Calculated properties

C2 I1 Lu3 in P-3m1 / HSE06@PBE / calculated Eg^dir 1.219 eV
Cd2 I1 P1 in R-3m / MACE-MPA-0 (machine-learned potential) / polycrystalline shear modulus in the Voigt-Reuss-Hill approximation 13.12 GPa / Hill Young's modulus EH 35.94 GPa / C11 74.13 GPa / C12 35.89 GPa / C13 30.36 GPa / C33 74.44 GPa
ordered Sc0.5In0.5N in P3m1, lattice fixed to that of ScGaN2 / DFT-PBE / lowest zone-centre optic mode frequency (negative when imaginary) 104.2 cm-1 / average high-frequency dielectric constant 6.469
NaIO2F2 in Cmcm / vdW-DF2 / atomic volume 16.2 Å^3/atom; vs expt.: volume = 15.43 Å³/atom (293 K, diffraction)